First-principles data

Crystal	Symmetry	System	Theory	Remark	V/N [A^3/atom]	lab value
Co3Th	R-3m	(0001) plane strained biaxially by +0.5%	PET-OMat-S (machine-learned potential)	-	15	-
ReS4W	P-6m2	-	DFT-LDA	-	17	-
Si3P4	P63/m	at 2 GPa	GGA-PBE	-	21	-
Al3P2As	P3m1	+0.8% biaxial strain in the (0001) plane	SCAN	-	21	-
AlLa2LuO6	C2/m	-	MACE-MPA-0+D3(BJ) (machine-learned potential)	-	13	-
O4SiSn	Pmn21	(001) plane strained biaxially by -0.5%	rigid-ion Morse (force field)	-	10	-
hcp Cu	-	(0001) plane strained biaxially by -1%	GFN1-xTB (tight binding)	-	14	unstrained Cu (Fm-3m): volume 11.60 Å³/atom (diffraction)
BaO6Sc2Ti	R32	-	rigid-ion Morse (force field)	-	13	-
Al2CuIr	P4/mmm	(100) plane strained biaxially by -2%	PET-OMat-S (machine-learned potential)	-	13	-
CdCs6NiO2	P-6m2	-	GGA-PBE	-	45	-
InN2Y	P4/nmm	+1.6% axial strain in the [110] direction	GGA-PBE	-	14	-
NbVSi2	Pmmm	-	PET-OMat-S (machine-learned potential)	-	15	-
W6RhPt	P4/mmm	-	BLYP	-	16	-
rock-salt PbS	-	-	SevenNet-l3i5 (machine-learned potential)	-	27	volume 26.06 Å³/atom (250 K, diffraction)
CoO2Zn	P3m1	-	GGA-PBE	not the ground state	12	-
Cu2GaO4Sc	P-3m1	at 3 GPa	MACE-MPA-0 (machine-learned potential)	-	12	-
BaO12P4Sr	P2/m	-	MACE-MPA-0+D3(BJ) (machine-learned potential)	-	11	-
Se2Si	P3121	(0001) plane strained biaxially by +0.5%	PET-OMat-S+D3(BJ) (machine-learned potential)	-	25	unstrained Se2Si (Ibam): volume 28.28 Å³/atom (diffraction)
Al4AsP2Sb	P-42m	-1.2% axial strain in the [110] direction	PBE+D3	-	23	-
Ge2SiTa	P-4m2	-	r2SCAN meta-GGA	-	23	-
Al8Cu3Pt	C222	-	GGA-PBE	-	15	-
Ga7N2P5	R3m	+1% biaxial strain in the (0001) plane	PET-OMat-S (machine-learned potential)	-	18	-
Co2GePd2Si	Pm	-	PET-OMat-S (machine-learned potential)	-	13	-
Ge3N8Si3	C2	(010) plane strained biaxially by +0.75%	MACE-MPA-0 (machine-learned potential)	-	11	-